- tin diselenide, P on the Se site in a sheet, 1 of 24 replaced: r2SCAN lattice constant a 3.822 Å, height between the outermost atoms 3.247 Å, mean distance from the doped site to its 3 nearest neighbours 2.598 Å, change in area per atom -0.679 %
- HfO2, (110) film, about 11 Å thick: PBEsol lattice constant a 5.041 Å, lattice constant b 7.246 Å, mean distance to the nearest neighbour 2.037 Å, height between the outermost atoms 9.368 Å
- niobium gallium carbide in R-3m, no. 166: r2SCAN lattice constant a 3.149 Å, lattice constant c 20.41 Å
- AgNCO in Cmcm, no. 63: r²SCAN+D3(BJ) lattice constant a 3.691 Å, lattice constant b 10.93 Å, lattice constant c 5.825 Å [measured: a = 3.88, b = 10.752, c = 5.804 Å (crystal structure redetermination, on the paper's own axes)]